Simulation summary

At the HSE06+D3(BJ) level, ScOBr in Pmmn shows a theoretical bandgap energy of 4.85 eV.
According to DFT-HSE06, Hg₄S₃Te in P3m1 has a theoretical bandgap energy of 0.00 eV.
According to DFT (LDA), CoPdNi₂ in P4/mmm has a theoretical bandgap energy of 0.00 eV.
At the DFT (LDA) level, AlB2-type CaSi₂ in P6/mmm (at 10 GPa) shows a theoretical bandgap energy of 0.00 eV. In the lab, CaSi2 (3-layer polytype, R-3m) at ambient pressure shows a band gap of 0 eV (metallic, no gap).
At the N12-SX level, CsVOBrCl₃ in P1 (+2% (100) biaxial strain, out-of-plane dimension fixed) shows a theoretical bandgap energy of 2.24 eV.
At the r2SCANh level, wurtzite LiF shows a theoretical bandgap energy of 9.63 eV. When LiF (NaCl structure, Fm-3m) is measured, the band gap is 13.6 eV.
According to DFT (LDA), CaBr₂ in R3̄m has a theoretical bandgap energy of 4.01 eV.
At the OFR2 level, Ga₄Sn₂TeS in I4̄ shows a theoretical bandgap energy of 0.19 eV.